Computed values

crystal  space group  system  theory  remark  result  observed
TiRu₅Al₄  P4/mmm, no. 123  -  PBEsol  -  calculated band gap 0.0 eV  -
AgTlO2  C2/m  -  HSE06  -  volume 16 Å³ per atom  -
HfZrS4  P-3m1  -  rev-vdW-DF2  -  calculated band gap 0.8 eV  -
Cd₂ZnSe₃  Cmc2₁, no. 36  -  PBEsol  -  calculated smallest direct gap 0.664 eV  Cd2ZnSe3 (alloy, P63mc): band gap 1.99 eV (295 K, photoluminescence)
RbIBr₂  P6₃/mmc, no. 194  -  PBEsol  -  formation energy -1.1 eV per atom  -
Mg2Cu6B  Fm-3m  -  PET-MAD-S 1.6 (machine-learned potential)  -  lowest optical phonon at the zone centre (negative if imaginary) 85.72 cm⁻¹  -
ZnYAl₄  Immm, no. 71  -  PBEsol  -  density 3.935 g/cm³; mean distance to the nearest neighbour 2.741 Å; lattice constant a 4.361 Å; lattice constant b 5.981 Å; lattice constant c 8.485 Å; mean distance from the Zn site to its 14 nearest neighbours 3.043 Å  -
FeCo5Al3Si3  Imm2  -  LDA  -  net magnetic moment 0.2 μB per atom  -
ZrPd₃Au₂  Cmmm, no. 65  +2% biaxial strain in the (001) plane  EAM (force field)  -  volume 17 Å³ per atom  -
Sr₄SbBiO  I4mm, no. 107  -  AM05  -  volume 31 Å³ per atom  -
Cs₂HgSiSe₄  I4̄2m, no. 121  -  BLYP  -  volume 36 Å³ per atom  -
Cu₂Au₂Ag  C2/c, no. 15  -  PBEsol  -  volume 15 Å³ per atom  -
CsAlS₂  C2/c, no. 15  -  LDA  -  calculated smallest direct gap 3.145 eV  -
MgCrTeO₆  P312, no. 149  -  SevenNet-l3i5 (machine-learned potential)  -  lowest optical phonon at the zone centre (negative if imaginary) 93.60 cm⁻¹  -
Sn₃S₅Se  R3, no. 146  -  LDA  without LO-TO splitting  highest zone-center phonon frequency 328 cm⁻¹  -
Au₅ZnAl₂  Cmmm, no. 65  -  r2SCAN  -  volume 16 Å³ per atom  -
ε-TaN  P6̄2m, no. 189  at 4 GPa  HSE06  -  lowest optical phonon at the zone centre (negative if imaginary) 155.7 cm⁻¹  -
Be6S5O  P31m  -  r2SCAN+D3(BJ)  -  calculated smallest direct gap 4.128 eV  -
Sr2Cu2CdO2Se2  I4/mmm  on the lattice of Sr2Cu2ZnO2Se2  r2SCAN  without LO-TO splitting  highest zone-center phonon frequency 798 cm⁻¹  -
HfNb₅  Cmmm, no. 65  -  LDA  -  volume 18 Å³ per atom  -
Li3Lu3Zn2Ag  P-62m  -  r2SCAN  -  volume 20 Å³ per atom  -
Zr₂CO  Pmma, no. 51  -  rSCAN  -  formation energy -1.9 eV per atom  -
Cd6SeTe5  Pmm2  -  PBEsol  -  lowest optical phonon at the zone centre (negative if imaginary) 25.73 cm⁻¹; mean lattice thermal conductivity at 300 K 4.252 W/(m K); mean lattice thermal conductivity at 300 K with a single isotope of each element 4.302 W/(m K)  -
FeIrCu₂  P4mm, no. 99  -  PBEsol  not the ground state  net magnetic moment 0.2 μB per atom  -
FeMoAl  P3̄m1, no. 164  -  r2SCAN+SOC  not the ground state  net magnetic moment 0.6 μB per atom  -
Cd₃ZnTe₄  P3m1, no. 156  -  PBEsol  -  lowest optical phonon at the zone centre (negative if imaginary) 24.14 cm⁻¹  -
Sr₃SbBr₃  Pm3̄m, no. 221  -  PBEsol  -  formation energy -1.9 eV per atom  -
In₂O₃  P6₃/mmc, no. 194  at 4 GPa  LDA  -  lowest optical phonon at the zone centre (negative if imaginary) 67.80 cm⁻¹  -
LaGe  Pnma, no. 62  -  r2SCAN  -  volume 27 Å³ per atom  LaGe (Cmcm): volume 26.46 Å³/atom (diffraction)
Al4AsSb3  Pmm2  -  r2SCAN+D4  -  lowest optical phonon at the zone centre (negative if imaginary) 65.71 cm⁻¹  -
LuSeF  P4/nmm, no. 129  -  SCAN0  -  calculated band gap 2.9 eV  -
MgCdO₂  R3m, no. 160  -  PBEsol  -  lowest optical phonon at the zone centre (negative if imaginary) 83.77 cm⁻¹; mean lattice thermal conductivity at 300 K 21.83 W/(m K); lattice thermal conductivity across the c axis at 300 K 25.82 W/(m K); lattice thermal conductivity along the c axis at 300 K 13.86 W/(m K); mean lattice thermal conductivity at 300 K with a single isotope of each element 23.16 W/(m K)  -